{"compound": "Li3Y5Te8", "space_group": "R-3m", "method": "r2SCAN+rVV10", "density [g/cm³]": 5.45, "energy above competing phases [meV/atom]": -5, "cohesive energy [eV/atom]": 4.47, "states at Fermi level [per eV per atom]": 0.26}
{"compound": "PbTi14Sn4TcO40", "space_group": "P-1, triclinic", "method": "r2SCAN meta-GGA", "volume [Å³/atom]": 11.0}
{"compound": "zinc rhodium titanium oxide (Zn3Rh2TiO8)", "space_group": "C2/m, monoclinic", "method": "HSE06 hybrid DFT", "calculated least direct gap [eV]": 2.90, "calculated band gap with spin-orbit coupling [eV]": 2.91}
{"compound": "nickel palladium silicide (NiPd2Si3)", "space_group": "Pnma, orthorhombic", "system": "(1 1 2) facet, no spin", "method": "r2SCAN meta-GGA", "work function [eV]": 4.61}
{"compound": "MgBe3Te4", "space_group": "I-42m", "method": "HSE06 hybrid DFT", "complexity factor of the holes in HSE06": 0.9, "hole mass in HSE06, in the lightest direction [mₑ]": 0.52, "hole mass in HSE06, in the heaviest direction [mₑ]": 0.56, "least vertical distance from the holes' band to the next, near its edge, in HSE06 [eV]": 0.04, "assured complexity factor of the holes in HSE06": 0.9, "assured density-of-states mass of the holes in HSE06 [mₑ]": 0.50}
{"compound": "HgBeO2", "space_group": "I-42d", "system": "(110) surface", "method": "band alignment in G0W0 (on r2SCAN's bands)", "ionisation energy by G0W0 [eV]": 6.97, "electron affinity by G0W0 at the most stable face [eV]": 5.42}
{"compound": "LiAlTeSe (0 1 0) surface", "space_group": "Pna21, orthorhombic", "method": "r2SCAN+rVV10", "surface energy [J/m2]": 0.51}
{"compound": "magnesium hafnium carbide (Mg2Hf2C)", "space_group": "P-3m1, trigonal", "method": "r2SCAN meta-GGA", "volume [Å³/atom]": 19.1}
{"compound": "Cu16InB15S32 (1 0 1) surface", "space_group": "P-4, tetragonal", "method": "r2SCAN meta-GGA", "surface energy [J/m2]": 0.40}
{"compound": "bismuth oxide (BiO2)", "space_group": "C2/c, monoclinic", "system": "(1 1 -1) facet, slab: large", "method": "the study of adsorption in HSE06 (starting from r2SCAN's structures)", "adsorption energy of OH by HSE06 [eV]": 1.30}
{"compound": "cadmium iodide (Cd7I12)", "space_group": "P2/m, monoclinic", "method": "r2SCAN+rVV10", "shear modulus [GPa]": 8, "Young's modulus [GPa]": 20}
{"compound": "CrB-type ThCo", "method": "RPA on RPBE's orbitals, for r2SCAN+rVV10's lowest face", "surface energy by the RPA [J/m²]": 1.28}
{"compound": "CaPo", "space_group": "P63/mmc, hexagonal", "method": "HSE06 hybrid DFT", "net magnetic moment [μB/atom]": 0.00}
{"compound": "PaNF", "space_group": "R-3m, rhombohedral", "method": "HSE06 hybrid DFT", "calculated band gap [eV]": 0.67}
{"compound": "ZnAl2O4 spinel", "space_group": "Fd-3m", "method": "HSE06 hybrid DFT", "calculated least direct gap [eV]": 5.99}
{"compound": "MgTeO3", "space_group": "Pnma, orthorhombic", "method": "GGA-PBEsol", "formation energy [eV/atom]": -1.78}
{"compound": "Sr3TeSe2", "space_group": "P-3m1", "method": "DD-r2SCANH with spin-orbit coupling", "excess of the least direct gap over the band gap by DD-r2SCANH [eV]": 0.81}
{"compound": "SnMo2F8", "space_group": "P-1", "method": "HSE06 hybrid DFT", "calculated band gap [eV]": 3.89}
{"compound": "strontium calcium oxide (Sr4CaO5)", "space_group": "C2/m, monoclinic", "method": "r2SCAN meta-GGA", "net magnetic moment [μB/atom]": 0.00}
{"compound": "strontium calcium aluminum phosphide (Sr13Ca27Al2P28)", "space_group": "P3, trigonal", "method": "LAK", "net magnetic moment [μB/atom]": 0.00}
{"compound": "Y-Co-Ga compound YCoGa", "space_group": "Pnma, orthorhombic", "system": "(1 0 1) facet", "method": "RPBE", "adsorption energy of whole N2 in RPBE [eV]": -1.09}
{"compound": "vanadium sulfide (V9S11)", "space_group": "C2/m, monoclinic", "method": "r2SCAN meta-GGA", "volume [Å³/atom]": 17.9}
{"compound": "magnesium zirconium nitride (MgZrN2)", "space_group": "Fd-3m, cubic", "method": "HSE06 hybrid DFT", "calculated least direct gap [eV]": 1.70, "calculated band gap with spin-orbit coupling [eV]": 1.68}
{"compound": "PtAlSn", "space_group": "F-43m", "system": "(110) surface", "method": "GGA-PBEsol", "surface energy [J/m2]": 1.13}
{"compound": "lithium tantalum vanadium oxide (Li2TaVO6)", "space_group": "R3, rhombohedral", "method": "r2SCAN+rVV10", "volume [Å³/atom]": 9.8}
{"compound": "Cs2HgSe2", "space_group": "Pbam", "method": "r2SCAN+rVV10", "volume [Å³/atom]": 40.0, "observed": "volume 39.83 Å³/atom (100 K, diffraction)"}
{"compound": "strontium oxide (SrO)", "space_group": "P63/mmc, hexagonal", "method": "r2SCAN meta-GGA", "shear modulus [GPa]": 50, "Young's modulus [GPa]": 126, "observed": "SrO (Fm-3m): shear modulus 58.7 GPa; SrO (cubic, Fm-3m): Young's modulus 143 GPa (polycrystal, 293 K)"}
{"compound": "Sc-Fe-Ru-Al compound Sc2FeRu2Al", "space_group": "Cmcm, orthorhombic", "system": "(0 1 1) facet", "method": "r2SCAN meta-GGA", "surface energy [J/m2]": 2.03}
{"compound": "hexagonal Li2O2", "space_group": "P63/mmc, hexagonal", "method": "HSE06 hybrid DFT", "volume [Å³/atom]": 8.0, "observed": "volume 8.47 Å³/atom (diffraction)"}
{"compound": "SnTeO4F2", "space_group": "P2/c, monoclinic", "method": "r2SCAN+rVV10", "volume [Å³/atom]": 12.2}
{"compound": "calcium hafnium nitride (Ca4HfN4)", "space_group": "P-1, triclinic", "method": "r2SCAN meta-GGA", "bulk modulus [GPa]": 95}
{"compound": "Ag2SiAs2", "space_group": "I-42d, tetragonal", "system": "neutral Ag vacancy defect", "method": "r2SCAN+rVV10", "change of the net moment by a vacancy [μB]": 0.00}